Calculated properties

With DFT (PBE), we obtain for W2ReO9 (space group No. 65) (remark: doubtful) a density of states within about 0.4 eV of the Fermi level of 0.155 states/eV per atom. With SevenNet-l3i5 (machine-learned potential), we obtain for Nb6CoCu (space group No. 200) (uniaxial strain ∥ [001]: -0.8%) an energy relative to the unstrained cell of 0.575 meV/atom and a uniaxial stress, positive in tension of -1.389 GPa. Calculations on InScN2 (space group No. 156) with DFT (r2SCAN) yield a mean electron effective mass of 0.22 m_e. Calculations on HfSF2 (space group No. 123) with DFT (r2SCAN) yield a shear modulus (Hill average) of 48.65 GPa, a Young's modulus (Hill average) of 126.2 GPa, an elastic constant C11 of 255.6 GPa, an elastic constant C12 of 11.59 GPa and an elastic constant C13 of 14.14 GPa. With DFT (PBE), we obtain for Sr2MgReS6 (space group No. 225) a formation energy of -0.96 eV/atom. With DFT (PBE), we obtain for Li2GaAlO4 (space group No. 12) (+3% biaxial strain in (010), no Poisson relaxation) a mean electron effective mass of 0.43 m_e. With HSE06@PBE, we obtain for an ultrathin sheet of HfZrP2I2 a calculated smallest direct gap of 2.830 eV. With DFT (PBEsol), we obtain for bixbyite-type V2O3 a volume of 10.0 Å³/atom. In the lab, V2O3 (R-3c) shows a volume of 9.88 Å³/atom (diffraction). With SevenNet-l3i5 (machine-learned potential), we obtain for InSbSeTe2 (space group No. 44) (+2.4% biaxial strain in (001), no Poisson relaxation) an energy relative to the unstrained cell of 8.765 meV/atom and a mean in-plane stress, positive in tension of 1.793 GPa. Calculations on GeSi7 (space group No. 38) with GFN1-xTB (tight binding) yield a volume of 22.3 Å³/atom. With HSE06@PBE, we obtain for In2GaAlO6 (space group No. 146) (shear strain of +2.25% between the [1-100] and [0001] directions) a calculated smallest direct gap of 3.492 eV. Calculations on Ru5Ir (space group No. 155) with MACE-MPA-0 (machine-learned potential) yield a formation energy of -0.03 eV/atom. With DFT (PBE), we obtain for Ga2Al3 (space group No. 12) ((001) in-plane biaxial strain of -1.2%) a volume of 17.1 Å³/atom. Calculations on NbVO4 (space group No. 65) (uniaxial strain ∥ [001]: +0.75%) with revTPSS yield a density of states within about 0.2 eV of the Fermi level of 0.497 states/eV per atom, a spin polarisation near the Fermi level of 90.14 % and a largest spin moment on one atom of 1.686 μB. Calculations on Li2ReMoO6 (space group No. 148) with DFT (PBE) yield a volume of 10.5 Å³/atom. With DFT (PBEsol), we obtain for ZnGeN2 (space group R3m) (at 10 GPa) a volume of 10.9 Å³/atom. In experiments on ZnGeN2 (Pna21) at ambient pressure, the volume is 11.40 Å³/atom (diffraction).